Computed values

formula & symmetry & method & result & measured \\
\hline
antimony trisulfide (Sb2S3) & Fd-3m & HSE06+D3 & V/N 29.8 Å^3/atom & Sb2S3 (Pnma): volume 24.36 Å³/atom (diffraction) \\
Ga3AlO6 & P-1 & r2SCAN with independent particles and HSE06's gap, at long wavelengths & long-wavelength birefringence in the independent-particle approximation 0.018; n(0) (IPA) 1.82 & - \\